Simulation summary

With DFT-LDA, we obtain for TaWCo₃Cu (R3m) (biaxial ε_∥ = +0.5%, (0001) plane) a length of lattice vector a of 4.710 Å, a c of 11.19 Å, a density ρ of 14.02 g/cc, an average nearest-neighbor distance ⟨d_NN⟩ of 2.429 Å, a minimum first-shell coordination distance d_min of Cu of 2.304 Å and a distance from Cu to its farthest first-shell neighbor of 2.312 Å.
Experimentally, unstrained ScRuGe (P-62m) has a = 6.948 Å (Guinier powder X-ray diffraction). With r2SCAN meta-GGA, we obtain for ScRuGe (P-62m) (-1.2% biaxial strain in the (0001) plane) a length of lattice vector a of 6.879 Å, a c of 3.512 Å, a density ρ of 7.569 g/cc, an average nearest-neighbor distance ⟨d_NN⟩ of 2.589 Å, a minimum first-shell coordination distance d_min of Sc of 2.735 Å and a distance from Sc to its farthest first-shell neighbor of 2.990 Å.
Experiment gives unstrained CdTe (hexagonal, P63mc) a = 4.57, c = 7.47 Å. Experiment gives unstrained CdTe (wurtzite, P63mc) a density of 5.9 g/cm³ (300 K). With DFT (PBEsol), we obtain for hexagonal CdTe (P6₃mc) (biaxial ε_∥ = +0.8%, (0001) plane) a length of lattice vector a of 4.606 Å, a c of 7.447 Å, a density ρ of 5.827 g/cc, an average nearest-neighbor distance ⟨d_NN⟩ of 2.810 Å, a minimum first-shell coordination distance d_min of Cd of 2.810 Å and a distance from Cd to its farthest first-shell neighbor of 2.812 Å.
With DFT (PBEsol), we obtain for GaSbSeTe2 (Imm2) a length of lattice vector a of 4.132 Å, a b of 5.990 Å, a c of 21.43 Å, a density ρ of 6.582 g/cc, an average nearest-neighbor distance ⟨d_NN⟩ of 2.890 Å and a minimum first-shell coordination distance d_min of Ga of 2.804 Å.
Calculations on InGa₂AlO₆ (Cm) with DFT (PBE) yield a length of lattice vector a of 12.74 Å, a b of 3.139 Å, a c of 5.962 Å, a density ρ of 5.388 g/cc, an average nearest-neighbor distance ⟨d_NN⟩ of 1.873 Å and an interaxial angle β in the conventional cell of 102.7 deg.
Calculations on GeSi5 (I-4m2) with DFT (PBEsol) yield a length of lattice vector a of 3.876 Å, a c of 16.42 Å, a density ρ of 2.869 g/cc, an average nearest-neighbor distance ⟨d_NN⟩ of 2.365 Å, a minimum first-shell coordination distance d_min of Ge of 2.395 Å and a distance from Ge to its farthest first-shell neighbor of 2.395 Å.
With DFT (PBEsol), we obtain for SbNbAs2I2 (Imm2) a length of lattice vector a of 7.639 Å, a b of 8.498 Å, a c of 11.10 Å, a density ρ of 5.698 g/cc and an average nearest-neighbor distance ⟨d_NN⟩ of 2.683 Å.
Calculations on NbSSe (P6̄m2) (+1.5% [11̄00] uniaxial strain) with PBE+D3(BJ) yield a length of lattice vector a of 3.392 Å, a c of 12.17 Å, a density ρ of 5.640 g/cc, an average nearest-neighbor distance ⟨d_NN⟩ of 2.529 Å, a minimum first-shell coordination distance d_min of S of 2.477 Å and a distance from S to its farthest first-shell neighbor of 2.488 Å.
Calculations on Pb₂TiSnO₆ (Pmm2) with DFT (PBE) yield a length of lattice vector a of 4.034 Å, a b of 8.003 Å, a c of 4.277 Å, a density ρ of 8.141 g/cc and an average nearest-neighbor distance ⟨d_NN⟩ of 2.065 Å.
With r2SCAN meta-GGA, we obtain for W2Mo2BP (P21) (+0.5% uniaxial strain along [100]) a length of lattice vector a of 5.561 Å, a b of 5.028 Å, a c of 6.291 Å, a density ρ of 11.82 g/cc, an average nearest-neighbor distance ⟨d_NN⟩ of 2.281 Å and a minimum first-shell coordination distance d_min of W of 2.250 Å.
With DFT (PBE), we obtain for NiZnSn₈ (C222) (biaxial ε_∥ = -0.75%, (100) plane) a length of lattice vector a of 6.509 Å, a b of 11.79 Å, a c of 6.429 Å, a density ρ of 7.228 g/cc, an average nearest-neighbor distance ⟨d_NN⟩ of 2.752 Å and a minimum first-shell coordination distance d_min of Zn of 2.875 Å.
Calculations on NaInI₂O₆ (Pc) (biaxial ε_∥ = +1.5%, (001) plane) with DFT (PBEsol) yield a length of lattice vector a of 6.051 Å, a b of 11.41 Å, a c of 8.747 Å, a density ρ of 3.711 g/cc, an average nearest-neighbor distance ⟨d_NN⟩ of 1.926 Å and a minimum first-shell coordination distance d_min of In of 1.942 Å.
Calculations on Cs₂TlVO₄ (P2₁/m) with PBE+U yield a length of lattice vector a of 7.802 Å, a b of 6.321 Å, a c of 8.361 Å and an interaxial angle β in the conventional cell of 109.9 deg.
Experimentally, CsBrF6 (R-3) has a = 7.799, c = 7.963 Å (diffraction). With DFT (PBEsol), we obtain for CsBrF₆ (R3̄) a length of lattice vector a of 7.961 Å, a c of 7.991 Å, a density ρ of 3.712 g/cc, an average nearest-neighbor distance ⟨d_NN⟩ of 2.038 Å, a minimum first-shell coordination distance d_min of Cs of 3.136 Å and a distance from Cs to its farthest first-shell neighbor of 3.266 Å.
Experimentally, unstrained ZnCO3 (smithsonite, R-3c) has a = 4.66, c = 15.02 Å and a density of 4.434 g/cm³ (from X-ray cell). With DFT (PBEsol), we obtain for smithsonite (ZnCO₃) (R3̄c) (biaxial ε_∥ = +2.25%, (0001) plane) a length of lattice vector a of 4.770 Å, a c of 14.55 Å, a density ρ of 4.358 g/cc, an average nearest-neighbor distance ⟨d_NN⟩ of 1.464 Å, a minimum first-shell coordination distance d_min of Zn of 2.133 Å and a distance from Zn to its farthest first-shell neighbor of 2.133 Å.
With DFT (PBEsol), we obtain for Co₂ZrSi₂ (I4/mmm) a length of lattice vector a of 3.703 Å, a c of 9.585 Å, a density ρ of 6.703 g/cc, an average nearest-neighbor distance ⟨d_NN⟩ of 2.350 Å, a minimum first-shell coordination distance d_min of Co of 2.220 Å and a distance from Co to its farthest first-shell neighbor of 2.220 Å.
Calculations on In2GaAlSe6 (R3) (-1.5% uniaxial strain along [11-20]) with DFT (PBE) yield a length of lattice vector a of 6.764 Å, a c of 18.41 Å, a density ρ of 5.530 g/cc, an average nearest-neighbor distance ⟨d_NN⟩ of 2.597 Å, a minimum first-shell coordination distance d_min of In of 2.686 Å and a distance from In to its farthest first-shell neighbor of 2.954 Å.
Calculations on ordered Mg₂Si₀.₅Ge₀.₅ (R3̄m) (biaxial ε_∥ = -0.8%, (0001) plane) with DFT (PBE) yield a length of lattice vector a of 4.481 Å, a c of 22.18 Å, a density ρ of 2.557 g/cc, an average nearest-neighbor distance ⟨d_NN⟩ of 2.748 Å, a minimum first-shell coordination distance d_min of Ge of 2.752 Å and a distance from Ge to its farthest first-shell neighbor of 2.779 Å.
With DFT (PBE), we obtain for LiErV (P6₃mc) a length of lattice vector a of 9.290 Å and a c of 6.778 Å.
As measured, ZnAl2S4 (Fd-3m) has a = 9.968 Å (spinel) and a density of 3.306 g/cm³ (spinel, X-ray density). Calculations on ZnAl₂S₄ (Fd3̄m) with DFT (PBEsol) yield a length of lattice vector a of 9.973 Å, a density ρ of 3.316 g/cc and an average nearest-neighbor distance ⟨d_NN⟩ of 2.342 Å.
In the lab, LiCaAlF6 (P-31c) shows a = 5, c = 9.65 Å (single crystal) and a density of 2.99 g/cm³ (trigonal, 300 K). With DFT (PBE), we obtain for colquiriite LiCaAlF₆ a length of lattice vector a of 5.083 Å, a c of 9.748 Å, a density ρ of 2.862 g/cc and an average nearest-neighbor distance ⟨d_NN⟩ of 1.909 Å.
Calculations on Co4MgGe (P-6m2) (at 10 GPa) with DFT (PBE) yield a length of lattice vector a of 4.055 Å, a c of 4.814 Å, a density ρ of 8.058 g/cc, an average nearest-neighbor distance ⟨d_NN⟩ of 2.357 Å, a minimum first-shell coordination distance d_min of Ge of 2.341 Å and a distance from Ge to its farthest first-shell neighbor of 2.628 Å.
With DFT (PBE), we obtain for TaVO₅ (P2₁/m) (biaxial ε_∥ = +2%, (100) plane) a length of lattice vector a of 3.916 Å, a b of 3.821 Å, a c of 12.74 Å, a density ρ of 5.432 g/cc, an average nearest-neighbor distance ⟨d_NN⟩ of 1.831 Å and a minimum first-shell coordination distance d_min of V of 1.608 Å.
Calculations on VSnS₂Se₂ (P3m1) (biaxial ε_∥ = +0.75%, (0001) plane) with PBE+D3(BJ) yield a length of lattice vector a of 3.559 Å, a c of 11.73 Å, a density ρ of 5.056 g/cc, an average nearest-neighbor distance ⟨d_NN⟩ of 2.540 Å, a minimum first-shell coordination distance d_min of Sn of 2.551 Å and a distance from Sn to its farthest first-shell neighbor of 2.554 Å.